Task: estimate the PBEsol result for NbP2 (#12).
Answer: ΔH_f -0.81 eV atom⁻¹

Q: What does r2SCAN give for ordered Rb0.5K0.5NbO3 (#38) (SL with (m, n) = (1, 1))?
A: The ΔH_f is -2.79 eV atom⁻¹.

Q: What does PET-MAD-S 1.6 (machine-learned potential) give for PtMoSi (#62)?
A: The ΔH_f is -0.50 eV atom⁻¹.

Task: estimate the r2SCAN result for GaTiZrC (#6) (SL with (m, n) = (2, 2)).
Answer: ΔH_f -0.81 eV atom⁻¹

Task: estimate the SCAN+rVV10 result for Ni3Mo (#221) (remark: doubtful: it includes the strain energy of another functional's geometry).
Answer: ΔH_f 0.14 eV atom⁻¹

Q: What does PET-OMat-S (machine-learned potential) give for ordered NiZr0.5Ti0.5 (#12) (SL with (m, n) = (2, 2))?
A: The ΔH_f is -0.41 eV atom⁻¹.

Task: estimate the HSE06 result for Sc3SiS2 (#71).
Answer: ΔH_f -1.68 eV atom⁻¹

Q: What does OFR2 give for Au2Al (Pnma) (remark: doubtful: it includes the strain energy of another functional's geometry)?
A: The ΔH_f is -0.32 eV atom⁻¹.
As measured, Au2Al (phase not stated) has a formation enthalpy of -25 kcal/mol (298 K).

Q: What does r2SCAN-L give for Al2PdNiMg4 (#187) (SL with (m, n) = (1, 1)) (remark: doubtful: it includes the strain energy of another functional's geometry)?
A: The ΔH_f is -0.35 eV atom⁻¹.

Task: estimate the r2SCAN result for WTa2 (#123).
Answer: ΔH_f -0.06 eV atom⁻¹

Q: What does MACE-MPA-0 (machine-learned potential) give for PbSnTi6 (#200) (SL with (m, n) = (1, 1))?
A: The ΔH_f is -0.19 eV atom⁻¹.

Q: What does r2SCAN give for ordered Fe2Rb0.5K0.5Se2 (#123) (SL with (m, n) = (1, 1)) (remark: doubtful: it includes the strain energy of another functional's geometry)?
A: The ΔH_f is -0.63 eV atom⁻¹.

Q: What does HSE06 give for Zn2Sn2Ge2P2BiAs (#1) (SL with (m, n) = (1, 1))?
A: The ΔH_f is 0.03 eV atom⁻¹.

Task: estimate the r2SCAN result for PtNiLa2Ge4 (#12) (SL with (m, n) = (2, 2)).
Answer: ΔH_f -0.91 eV atom⁻¹

Q: What does PBEsol give for Co4Mn2GaSi (P4/mmm) (1 + 1 superlattice)?
A: The ΔH_f is -0.38 eV atom⁻¹.

Q: What does MACE-MPA-0 (machine-learned potential) give for ordered CsSn0.5Ge0.5ClBr2 (#8) (SL with (m, n) = (2, 2))?
A: The ΔH_f is -1.40 eV atom⁻¹.

Q: What does RPA@r2SCAN give for SnAuPd2 (#225)?
A: The ΔH_f is -0.44 eV atom⁻¹.

Task: estimate the MACE-MPA-0 (machine-learned potential) result for Cu2NiCoNbTi (#156) (SL with (m, n) = (1, 1)).
Answer: ΔH_f -0.09 eV atom⁻¹

Task: estimate the r2SCAN result for PdFeLaSb2 (#129).
Answer: ΔH_f -0.60 eV atom⁻¹

Q: What does PET-OMat-S (machine-learned potential) give for Ni3Sn (P63/mmc)?
A: The ΔH_f is -0.18 eV atom⁻¹.
Experiment gives it a formation enthalpy of -97.3 kJ/mol (298 K).

Task: estimate the PET-MAD-S 1.6 (machine-learned potential) result for IrGe (#62).
Answer: ΔH_f -0.33 eV atom⁻¹
Experiment gives it a formation enthalpy of -66.2 kJ/mol (by direct synthesis calorimetry).

Task: estimate the HSE06 result for Pt2Nb (#71) (remark: doubtful: it includes the strain energy of another functional's geometry).
Answer: ΔH_f -0.86 eV atom⁻¹

Q: What does r2SCAN give for Sc2AgCuS4 (#82) (SL with (m, n) = (1, 1))?
A: The ΔH_f is -1.32 eV atom⁻¹.

Q: What does LDA give for ordered GaP0.5As0.5 (#8)?
A: The ΔH_f is -0.33 eV atom⁻¹.